CdCl2 (R-3m): calculated and measured properties

Volume: calculated: DFT (PBEsol) 26.32 Å³/atom; DFT (PBE) 29.61 Å³/atom; r2SCAN meta-GGA 26.14 Å³/atom; PET-MAD-S 1.6+D3(BJ) (machine-learned potential) 24.68 Å³/atom; revPBE+D3(BJ) 24.53 Å³/atom; MS2 26.73 Å³/atom; PBE+D3 25.37 Å³/atom; r²SCAN+rVV10 24.66 Å³/atom; PET-MAD (a learned potential that was trained on r²SCAN), at its own relaxed structure and not DFT's 25.84 Å³/atom; revPBE+D3 24.79 Å³/atom; rVV10 25.25 Å³/atom; HSE06 hybrid DFT 28.45 Å³/atom; PBE0 29.13 Å³/atom; DFT-LDA 23.11 Å³/atom | measured: 24.94 Å³/atom (diffraction)
Band gap: calculated: DFT (PBE) 3.43 eV; PBE+D4 3.37 eV; HSE06 hybrid DFT 4.90 eV; mBJ, on the r²SCAN+rVV10 structure 5.62 eV; r2SCAN meta-GGA 4.05 eV; DFT-LDA 3.12 eV; DFT (PBEsol) 3.31 eV; GW (G0W0@PBE) 5.33 eV; PBEsol+D3(BJ) 3.31 eV; vdW-DF-C09 3.44 eV; G0W0@HSE06, on the r²SCAN+rVV10 structure 6.23 eV; G0W0@r²SCAN, on the r²SCAN+rVV10 structure 5.94 eV; GW (G0W0@PBEsol) 5.26 eV; PBE0 5.86 eV | measured: 6.4 eV (single crystal, near-normal-incidence reflectance)
Lattice constant a: calculated: rev-vdW-DF2 3.855 Å; PBE+D3 3.856 Å; DFT (PBEsol) 3.819 Å; r2SCAN meta-GGA 3.86 Å; HSE06 hybrid DFT 3.881 Å; DFT-LDA 3.767 Å; r²SCAN+D3 3.84 Å; optB88-vdW 3.867 Å; DFT (PBE) 3.906 Å; HSE06+D3 3.834 Å; LAK 3.929 Å; HSEsol 3.825 Å; PBE0 3.882 Å; vdW-DF3-opt2 3.841 Å | measured: 3.854 Å (CdCl2 type); 3.85 Å (CdCl2 type); 3.86 Å (C19)
Formation energy: calculated: MS2 -1.169 eV/atom; SCAN -1.358 eV/atom; BEEF-vdW, with its ensemble's spread -1.244 eV/atom; PBE0 -1.251 eV/atom; HSEsol -1.251 eV/atom; DFT (PBEsol) -1.153 eV/atom; HSE06+D3 -1.302 eV/atom; DFT-LDA -1.265 eV/atom; vdW-DF-cx -1.329 eV/atom; HSE06 hybrid DFT -1.244 eV/atom; r²SCAN+rVV10 -1.429 eV/atom; BEEF-vdW -1.244 eV/atom; PET-MAD (a learned potential that was trained on r²SCAN), at its own relaxed structure and not DFT's -1.378 eV/atom; r²SCAN-L -1.335 eV/atom | measured: -391.5 kJ/mol, or -1.353 eV/atom (formation enthalpy, 298 K); -389 kJ/mol, or -1.344 eV/atom (formation enthalpy, 298 K); -389 kJ/mol, or -1.34 eV/atom (formation enthalpy, C19, 298 K); -93.6 kcal/mol, or -1.35 eV/atom (formation enthalpy, CdCl2 type, 298 K)
Density: calculated: PBE+D3(BJ) 4.057 g/cm³; r²SCAN+rVV10 4.11 g/cm³; rVV10 4.018 g/cm³; vdW-DF3-opt2 4.12 g/cm³; r²SCAN+D4 4.04 g/cm³; r²SCAN0 3.87 g/cm³; HSE06+D3 4.16 g/cm³; rev-vdW-DF2 4.053 g/cm³; r²SCAN+D3(BJ) 4.112 g/cm³ | measured: 4.047 g/cm³ (C19); 4.05 g/cm³ (given as relative density); 4.08 g/cm³
Cohesive energy: calculated: r2SCAN meta-GGA 2.58 eV/atom; r²SCAN+rVV10 2.75 eV/atom; diffusion Monte Carlo, on the r²SCAN+rVV10 structure 2.49 eV/atom; AFQMC, on the r²SCAN+rVV10 structure 2.61 eV/atom; RPA, on the r²SCAN+rVV10 structure 2.43 eV/atom | measured: 177.6 kcal/mol, or 2.567 eV per atom (298 K); 2.57 eV per atom (heats of formation); 2.53 eV per atom
Lattice constant c: calculated: PBE+D3(BJ) 17.46 Å; BEEF-vdW 18.44 Å; DFT-LDA 17.01 Å; r2SCAN meta-GGA 18.23 Å; PBE+D3 17.58 Å; DFT (PBE) 20.18 Å; PBE0 20.09 Å; HSE06 hybrid DFT 19.63 Å; r²SCAN+rVV10 17.45 Å; HSEsol 18.95 Å; MS2 18.77 Å; DFT (PBEsol) 18.75 Å; vdW-DF2 17.79 Å; vdW-DF3-opt2 17.37 Å | measured: 17.46 Å (hexagonal); 17.489 Å (C19)